Ba<sub>2</sub>Cu<sub>2</sub>BiAs (P-6m2) (m/n superlattice, m = 1, n = 1) was studied in HSE (remark: doubtful: it includes the strain energy of another functional's geometry), where its E<sub>form</sub> equals -0.80 eV atom⁻¹.

Ba<sub>3</sub>GeO (Pm-3m) was studied in SOGGA, where its E<sub>form</sub> equals -1.35 eV atom⁻¹.

La<sub>2</sub>ZrTiSiGe (P222) (m/n superlattice, m = 2, n = 2) was studied in BEEF-vdW (remark: doubtful: it includes the strain energy of another functional's geometry), where its E<sub>form</sub> equals -0.59 eV atom⁻¹.

LaCd<sub>3</sub> (Fm-3m) was studied in HSE, where its E<sub>form</sub> equals -0.38 eV atom⁻¹.

Within PET-OMAD-S (machine-learned potential), TaZrInGa (P4mm) is found to have an E<sub>form</sub> of -0.24 eV atom⁻¹.

Within SCAN, CuPtCo<sub>2</sub>O<sub>4</sub> (P2/c) (m/n superlattice, m = 2, n = 2) (remark: doubtful: it includes the strain energy of another functional's geometry) is found to have an E<sub>form</sub> of -1.21 eV atom⁻¹.

Sc<sub>3</sub>Pt<sub>2</sub> (P-3m1) was studied in OFR2 (remark: doubtful: it includes the strain energy of another functional's geometry), where its E<sub>form</sub> equals -1.10 eV atom⁻¹.

L12 TiPd<sub>3</sub> (Pm-3m) was studied in PET-OMat-S (machine-learned potential), where its E<sub>form</sub> equals -0.65 eV atom⁻¹. Experimentally, TiPd3 (P63/mmc) has a formation enthalpy of -260 kJ/mol, or -0.674 eV per atom.

CuRu<sub>4</sub> (C2/m) was studied in LDA (remark: doubtful: it includes the strain energy of another functional's geometry), where its E<sub>form</sub> equals 0.23 eV atom⁻¹.

Within r²SCAN, MgHgCd<sub>2</sub>Se<sub>4</sub> (P222<sub>1</sub>) (m/n superlattice, m = 2, n = 2) is found to have an E<sub>form</sub> of -0.80 eV atom⁻¹.

Within rev-vdW-DF2, V<sub>6</sub>PdPt (P-4m2) (m/n superlattice, m = 2, n = 2) (remark: doubtful: it includes the strain energy of another functional's geometry) is found to have an E<sub>form</sub> of -0.30 eV atom⁻¹.

NbNiPt (Pmmm) (m/n superlattice, m = 1, n = 1) was studied in WC (remark: doubtful: it includes the strain energy of another functional's geometry), where its E<sub>form</sub> equals -0.51 eV atom⁻¹.